Computed values

r²SCAN+rVV10 run on Zr4CoPd4Sn4 (P-43m, no. 215), (100) facet finished: surface energy = 1.82 J/m²
r²SCAN+rVV10 run on Na3LiCd2Bi2O (Immm, no. 71), (013) facet finished: surface energy = 0.40 J/m²
PBEsol+DMFT at 600 K with a fixed double counting, paramagnetic run on Sc2ZrFe3Ge3 (Pnma), double counting: fixed, bands: pbesol, kelvin: 600 finished: paramagnet's gap by DMFT = 0.0 eV, mass enhancement by DMFT = 1.37, electronic heat capacity coefficient γ by DMFT, per formula unit = 19.0 mJ/(mol K²), paramagnet's largest lasting local moment along one axis by DMFT = 0.38 μB, largest instantaneous local moment along one axis by DMFT = 1.79 μB
r2SCAN run on MnTiNbN2 (P4/nmm, no. 129) finished: bulk modulus = 228 GPa
r2SCAN run on MgB50C2 (P-4, no. 81) finished: density = 2.52 g/cm³, cohesive energy = 6.21 eV/atom
r²SCAN+rVV10 run on RhZn3As3 (P21/m, no. 11) finished: energy of formation = -0.25 eV per atom
r2SCAN run on NaHgAs (Pnma, no. 62), (102) facet finished: surface energy = 0.37 J/m²
r²SCAN+rVV10 run on Ga2Se3 (P3m1, no. 156) finished: volume = 23.4 Å³ per atom [measured: Ga2Se3 (Cc): volume = 24.56 Å³/atom (diffraction)]
r²SCAN+rVV10 run on Cu6Sn5O16 (P-1, no. 2) finished: density = 6.79 g/cm³, cohesive energy = 4.62 eV/atom
r2SCAN run on Co2HfIn (Fm-3m) finished: net moment = 0.00 μB per atom
r2SCAN run on LaYH4 (P4/mmm, no. 123) finished: shear modulus = 46 GPa, Young's modulus = 115 GPa
r²SCAN+U run on LaFe2SbO6 (Cmc21) finished: largest atomic moment = 3.85 μB, magnetisation = 0.00 T, lead of parallel spins over the best other order = -235 meV per magnetic atom
r2SCAN run on Mn2CrS3 (Ibam, no. 72) finished: energy of formation = -1.00 eV per atom
r2SCAN run on Fe3SnSi (P4/nmm, no. 129) (remark: the magnetic order is undecided) finished: largest atomic moment = 2.72 μB, magnetisation = 0.00 T, size of the spin polarisation at Fermi level = 0.00 %, lead of parallel spins over the best other order = -1 meV per magnetic atom
r2SCAN run on FeCoIrPt (P4mm, no. 99) finished: largest atomic moment = 3.22 μB, magnetisation = 0.00 T, size of the spin polarisation at Fermi level = 0.00 %, lead of parallel spins over the best other order = -59 meV per magnetic atom
r2SCAN run on Sr3RhO5 (Pnnm, no. 58) (remark: the magnetic order is undecided) finished: net moment = 0.11 μB per atom
r²SCAN+rVV10 run on HgNiSe2 (I4/mcm, no. 140) finished: computed band gap = 0.00 eV
r2SCAN run on FeScGaIrO6 (P31m, no. 157) finished: gain of the lowest order found, collinear or not, over the try's own = 13.8 meV per magnetic atom, gain of a non-collinear order with the crystal held = 22.2 meV per magnetic atom, angle between the nearest spins that lie on no one line = 120 °, gain of a non-collinear order over the lowest collinear one = 13.8 meV per magnetic atom, gain of a non-coplanar order over the lowest flat or collinear one = 0.0 meV per magnetic atom, lead of the lowest order, collinear or not, over parallel spins = 284 meV per magnetic atom
r2SCAN run on HfGe2N4 (P2/m, no. 10) finished: energy of formation = -0.69 eV per atom
r2SCAN run on MoMnCo2 (P3m1, no. 156) finished: energy of formation = 0.08 eV per atom
HSE06 run on LiCuTe (P4/nmm, no. 129) finished: computed band gap = 2.03 eV
r2SCAN run on Ta2MoN5 (Pnn2, no. 34) finished: volume = 12.6 Å³ per atom
r2SCAN run on AgHf2BO6 (P-1, no. 2) finished: net moment = 0.00 μB per atom
r2SCAN run on ScW (P4/nmm, no. 129) finished: density = 9.42 g/cm³, energy above competing phases = 91 meV/atom, cohesive energy = 5.91 eV/atom, states at Fermi level = 0.66 per eV per atom